[PBEsol] Al₃NiRu₂ in P4/mmm, tetragonal, -1.6% uniaxial strain along [001]: volume = 12.7 Å³ per atom
[PBEsol] CuCoO₄ in I4₁md, tetragonal: volume = 9.0 Å³ per atom
[PBEsol] RuHf₁₁ in Immm, orthorhombic, -2.4% biaxial strain in the (010) plane: volume = 20.4 Å³ per atom
[MACE-MPA-0 (machine-learned potential)] SnMg₂Te₃ in P3̄m1, trigonal: volume = 28.9 Å³ per atom
[r2SCAN+rVV10] MgPbSe₂ in Pmmn, orthorhombic: volume = 28.8 Å³ per atom
[r²SCAN] HfMgN₂ in P3m1, trigonal, -1.5% biaxial strain in the (11-20) plane: volume = 12.2 Å³ per atom
[PET-OMAD-S (machine-learned potential)] MoAs₂ in C2/m, monoclinic, +1.2% biaxial strain in the (001) plane: volume = 16.8 Å³ per atom; vs measured: unstrained MoAs2 (C2): volume = 16.77 Å³/atom (diffraction)
[PBEsol] Mo2Si in P-31m, -1.5% biaxial strain in the (0001) plane: volume = 17.2 Å³ per atom
[PBEsol] PbZn4S3Se2 in C2/m: volume = 19.1 Å³ per atom
[r²SCAN] RuW₆Ta in P4/mmm, tetragonal: volume = 15.9 Å³ per atom
[r2SCAN+SOC] MoCo4Al5 in P4/mmm, -1.2% biaxial strain in the (001) plane: volume = 12.0 Å³ per atom
[MS2] dhcp Al: volume = 16.3 Å³ per atom; vs measured: Al (Fm-3m): volume = 16.41 Å³/atom (diffraction)